Simulation summary

BiSb3Se3Te3 (space group R3m, No. 160) was studied in SevenNet-0+D3(BJ) (machine-learned potential), where its heat of formation equals -0.3 eV/atom.
gold (Au) (under biaxial strain of +4.5% in the (001) plane) was studied in DFT (PBE) (remark: doubtful), where its total energy per atom referenced to zero strain equals 4.763 meV/atom.
Within PW91+SOC, HfNb2TiC4 (space group C2/m) (-1.5% biaxial strain in the (100) plane) is found to have an electronic density of states near the Fermi level (within about 0.2 eV) of 0.328 states/eV per atom.
Sn4S3Se5 (space group P3m1, No. 156) (using the Mo4S3Se5 cell parameters) was studied in DFT (LDA), where its computed energy gap equals 0.0 eV.
Cd2SeTe (space group R3m, No. 160) was studied in DFT (PBE), where its v_t (polycrystal) equals 1.559 km s⁻¹ and its elastic-constant Debye temperature T_D equals 161.9 K.
Within SevenNet-l3i5 (machine-learned potential), HfZr3O8 (space group C222, No. 21) is found to have a G_VRH of 39.17 GPa, an E_VRH of 109.4 GPa, a VRH Poisson's ratio of 0.397, a longitudinal wave velocity of the polycrystalline aggregate of 6.476 km s⁻¹, a v_t (polycrystal) of 2.677 km s⁻¹ and an elastic-constant Debye temperature T_D of 368.3 K.
A sheet of YZrCl2 was studied in DFT (PBE), where its electronic density of states near the Fermi level (within about 0.2 eV) equals 0.903 states/eV per atom.
PbBiO2Cl (space group Cmcm) (-2% biaxial strain in the (100) plane) was studied in HSE06@PBE, where its computed energy gap equals 2.8 eV. As measured, PbBiO2Cl (Cmcm) has an optical gap of 2.45 eV (at an unstated temperature, by diffuse reflectance, on a powder).
YLuF6 (space group P2/m, No. 10) was studied in LAK, where its electron band mass equals 0.54 m0.
Si2CGe (space group P-6m2, No. 187) was studied in DFT (LDA) (remark: doubtful: it relaxed to a cell whose proportions differ from the given one's by over 8%), where its atomic volume equals 20 Å^3/atom.
NbSSe (space group P-6m2, No. 187) (under biaxial strain of -0.75% in the (0001) plane) was studied in PBE+D3(BJ), where its atomic volume equals 19 Å^3/atom.
silver (Ag) was studied in DFT (LDA), where its bulk elastic modulus equals 139 GPa. Measurements on it find a bulk modulus of 101.2 GPa (single crystal, from literature single-crystal elastic constants).